Simulation summary

Task: estimate the LDA result for Al3TiN4 in P-43m.
Answer: mass density 3.620 g/cm3, mean nearest-neighbour distance 1.896 Å, lattice parameter along the a axis 4.393 Å and mean Ti-site bond distance (CN = 4) 1.943 Å

Task: estimate the PBEsol result for Mn2Sr2O5 in P4/mmm (optimized from a Cmmm geometry) (remark: not the ground state).
Answer: mass density 5.531 g/cm3, mean nearest-neighbour distance 2.053 Å, lattice parameter along the a axis 5.431 Å, length of lattice vector c 3.716 Å and shortest interatomic distance involving Mn 1.858 Å

Q: What does r2SCAN give for TiLa3O6 in P-62m?
A: The mass density is 4.601 g/cm3, the mean nearest-neighbour distance is 2.135 Å, the lattice parameter along the a axis is 7.301 Å, the length of lattice vector c is 4.382 Å and the mean La-site bond distance (CN = 5) is 2.390 Å.

Task: estimate the PBEsol result for B1 InAs.
Answer: mass density 6.966 g/cm3, mean nearest-neighbour distance 2.828 Å, lattice parameter along the a axis 5.656 Å and mean As-site bond distance (CN = 8) 3.121 Å
In experiments on InAs (zincblende, F-43m), the density is 5.667 g/cm³.

Task: estimate the PBEsol result for rutile MgF2.
Answer: mass density 3.166 g/cm3, mean nearest-neighbour distance 1.984 Å, lattice parameter along the a axis 4.625 Å, length of lattice vector c 3.055 Å and mean Mg-site bond distance (CN = 6) 1.993 Å
Measurements on MgF2 (P42/mnm) find a density of 3.13 g/cm³ (given as specific gravity) and a = 4.64, c = 3.06 Å (rutile).

Task: estimate the r²SCAN+D3(BJ) result for In5SbSe2Te7 in P3m1.
Answer: mass density 6.407 g/cm3, mean nearest-neighbour distance 2.895 Å, lattice parameter along the a axis 4.184 Å, length of lattice vector c 29.86 Å and mean In-site bond distance (CN = 6) 2.952 Å

Q: What does LDA give for W2N in I41/amd?
A: The mass density is 18.16 g/cm3, the lattice parameter along the a axis is 4.216 Å, the length of lattice vector c is 7.858 Å and the mean W-site bond distance (CN = 3) is 2.100 Å.
Experimentally, W2N (cubic, Fm-3m) has a density of 17.7 g/cm³.

Q: What does PBE give for LuAl3O6 in R3?
A: The mass density is 5.992 g/cm3, the mean nearest-neighbour distance is 1.911 Å, the lattice parameter along the a axis is 5.026 Å, the length of lattice vector c is 13.37 Å and the mean Lu-site bond distance (CN = 6) is 2.223 Å.

Q: What does PBEsol give for NbZr2CN2 in Pm?
A: The mass density is 6.975 g/cm3, the mean nearest-neighbour distance is 2.177 Å, the lattice parameter along the a axis is 5.244 Å, the b-axis length is 2.993 Å, the length of lattice vector c is 5.406 Å and the β angle of the conventional unit cell is 117.7 °.

Task: estimate the PBEsol result for MgDy in Pm-3m.
Answer: mass density 5.780 g/cm3, mean nearest-neighbour distance 3.267 Å, lattice parameter along the a axis 3.772 Å and mean Dy-site bond distance (CN = 8) 3.267 Å
When MgDy (Pm-3m) is measured, a = 3.759 Å (powder, diffraction).

Q: What does PBEsol give for HfSi in Cmmm?
A: The mass density is 10.04 g/cm3, the mean nearest-neighbour distance is 2.719 Å, the lattice parameter along the a axis is 3.864 Å, the length of lattice vector c is 3.827 Å and the mean Hf-site bond distance (CN = 12) is 2.910 Å.
As measured, HfSi (FeB type, Pnma) has a density of 10.27 g/cm³.

Task: estimate the PBE result for ordered Ta0.5Nb0.5Se4 in P422.
Answer: mass density 6.455 g/cm3, mean nearest-neighbour distance 2.601 Å, lattice parameter along the a axis 5.997 Å, length of lattice vector c 6.479 Å and mean Se-site bond distance (CN = 5) 2.810 Å

Task: estimate the PBEsol result for TaZrSi2 in Immm.
Answer: mass density 8.287 g/cm3, mean nearest-neighbour distance 2.629 Å, lattice parameter along the a axis 3.706 Å, b-axis length 4.722 Å, length of lattice vector c 7.520 Å and mean Zr-site bond distance (CN = 12) 2.887 Å

Q: What does r2SCAN give for Pb4CI4 in I4/mmm?
A: The mass density is 7.769 g/cm3, the mean nearest-neighbour distance is 3.008 Å, the lattice parameter along the a axis is 5.576 Å, the length of lattice vector c is 18.54 Å and the mean distance between the Pb site and its first-shell neighbors is 2.729 Å.

Task: estimate the PBE result for PbGe in F-43m.
Answer: mass density 7.006 g/cm3, mean nearest-neighbour distance 2.782 Å, lattice parameter along the a axis 6.426 Å and mean Pb-site bond distance (CN = 4) 2.782 Å

Task: estimate the r2SCAN result for CuBaO2 in Cmmm.
Answer: mass density 6.324 g/cm3, mean nearest-neighbour distance 2.152 Å, lattice parameter along the a axis 5.673 Å, b-axis length 11.59 Å, length of lattice vector c 3.718 Å and shortest interatomic distance involving Cu 1.946 Å